{"compound": "CoNi2Si3", "space_group": "P4/mmm, #123", "method": "DFT (PBEsol)", "DOS within ~0.2 eV of EF [states/eV per atom]": 0.441}
{"compound": "ordered ZrSe0.5Te0.25S1.25", "space_group": "Cm, #8", "method": "r2SCAN+rVV10", "arithmetic mean of the Voigt and Reuss shear moduli [GPa]": 22.30, "E_Hill [GPa]": 54.38, "Hill-averaged Poisson ratio": 0.220}
{"compound": "Zn2SiO4 (zinc orthosilicate)", "space_group": "I-42d, #122", "system": "-1% strain applied along the [001] axis", "method": "rigid-ion Morse (force field)", "volume per atom [Å³ per atom]": 11.3, "experiment": "unstrained Zn2SiO4 (R-3): volume 12.52 Å³/atom (diffraction)"}
{"compound": "Sc4RuNi", "space_group": "I422", "system": "at 4 GPa", "method": "DFT (PBEsol)", "DOS within ~0.2 eV of EF [states/eV per atom]": 1.136, "arithmetic mean of the Voigt and Reuss shear moduli [GPa]": 24.62, "E_Hill [GPa]": 68.79, "C11 [GPa]": 159.0, "C12 [GPa]": 109.3, "C13 [GPa]": 69.99}